crystal; symmetry; case; expt.; functional; V/N [Å³/atom]
ZrFe₆Ge₆; P6/mmm; (11-20) biaxial strain, ε = +1.2%; unstrained ZrFe6Ge6 (P6/mmm): volume 13.59 Å³/atom (diffraction); r²SCAN; 14.2